First-principles data

- tetragonal LaMn<sub>2</sub>Si<sub>2</sub> [No. 139], NM calculation: DFT-r2SCAN mass density 6.03 g cm⁻³, E<sub>coh</sub> 4.21 eV/atom, total DOS at the Fermi energy 1.333 per eV per atom
- orthorhombic Pt<sub>3</sub>Ge<sub>2</sub> [No. 62], (102) surface plane: DFT-r2SCAN (remark: on (102), S next to Ge, H to Pt) r2SCAN H<sub>2</sub>S* dissociation barrier 0.08 eV, r2SCAN final-state (FS) energy of H<sub>2</sub>S split into neighbouring adsorbates -0.84 eV, r2SCAN saddle-point energy for H<sub>2</sub>S dissociation -0.322 eV
- CrTa2O6 [P42/mnm]: r²SCAN+rVV10 maximum local moment m<sub>max</sub> 2.44 μB, magnetisation μ<sub>0M</sub> 0.00 T, energy gain of the FM state over the most stable alternative spin configuration -25 meV per magnetic atom
- rhombohedral RbLuO<sub>2</sub> [No. 166]: PBEsol, at the ground state's structure estimated E<sub>C</sub> − E_5d(Ce³⁺) 0.36 eV
- α-FeSi<sub>2</sub>, (111) surface plane: DFT-r2SCAN work function Φ 4.89 eV; vs measured: FeSi2 (Cmce): work function = 4.7 eV (film, ultraviolet photoelectron spectroscopy)
- FeCo6Ga5 [Cmmm], (010) surface: DFT-r2SCAN E<sub>surf</sub> 1.46 J/m²
- rhombohedral Ta<sub>2</sub>Mo<sub>2</sub>O<sub>11</sub> [No. 166]: a fit to the RPA's screening (on r²SCAN's bands) inverse screening length 1.26 Å⁻¹
- TiGeO4 [I41md]: r²SCAN+rVV10 shear modulus μ 128 GPa, Young's modulus E 328 GPa
- monoclinic CdGeSbAs [No. 9], start: HSE06: G₀W₀@HSE06 min. E<sub>g</sub>^dir (G0W0, HSE06 start) 0.30 eV, E<sub>g</sub>^dir − E<sub>g</sub> (HSE06+G0W0) 0.00 eV
- rhombohedral Hf<sub>16</sub>Mo<sub>16</sub>C<sub>33</sub> [No. 160], NM calculation: DFT-r2SCAN theoretical bandgap 0.00 eV
- Cs2SiSe4 [C2/m]: DFT-HSE06 theoretical smallest valence-to-conduction band separation at the same k-point 2.91 eV, theoretical E<sub>g</sub> (with SOC) 2.85 eV
- orthorhombic AlTaO<sub>4</sub> [No. 65]: DFT-r2SCAN theoretical bandgap 2.41 eV
- monoclinic C<sub>3</sub>O<sub>2</sub>S<sub>2</sub>F<sub>4</sub> [No. 14]: r²SCAN+rVV10 net spin moment 0.00 μB per atom
- triclinic LaNi<sub>4</sub>O(AsO<sub>3</sub>)(AsO<sub>4</sub>)<sub>2</sub> [No. 1], (001) surface plane: DFT-r2SCAN (remark: perhaps lowered by a distortion) E<sub>surf</sub> 0.82 J/m²
- MgIr2Si [Fm-3m]: DFT-r2SCAN cell volume per atom 13.3 A^3/atom
- rhombohedral TiTaC<sub>2</sub> [No. 166], (10-14) surface plane: DFT-r2SCAN r2SCAN molecular adsorption energy of NH<sub>3</sub> -0.85 eV
- tetragonal ordered NiIn<sub>0.2</sub>Al<sub>0.8</sub> [No. 123], (105) surface plane, NM calculation: DFT-r2SCAN work function Φ 4.75 eV
- orthorhombic YMoO<sub>3</sub> [No. 62], (100) surface plane: r²SCAN+U+rVV10 E<sub>surf</sub> 1.89 J/m²
- tetragonal Na<sub>2</sub>HgSnS<sub>4</sub> [No. 82], element: Sn: r²SCAN+rVV10 span of ¹¹⁹Sn chemical isomer shifts among the tin sites 0.00 mm/s, ¹¹⁹Sn QS 0.47 mm/s
- tetragonal CaNiN [No. 131], (001) surface plane: RPBE E<sub>ads</sub>(O) from RPBE 0.59 eV, CO adsorption energy (RPBE) -1.07 eV, energy of adsorption of O minus that of CO using the Hammer–Hansen–Nørskov revised PBE (RPBE) functional 1.66 eV
- B6As [R-3m], (20-25) surface: DFT-r2SCAN E<sub>surf</sub> 2.95 J/m²
- orthorhombic RbBaTaS<sub>4</sub> [No. 62], neutral S monovacancy, S-rich conditions: DFT-r2SCAN E<sub>form</sub> 4.06 eV
- monoclinic Sb<sub>3</sub>Se<sub>4</sub> [No. 12]: r²SCAN+D4 cell volume per atom 27.9 A^3/atom
- tetragonal Ni<sub>4</sub>Cu<sub>5</sub> [No. 139]: DFT-r2SCAN cell volume per atom 11.0 A^3/atom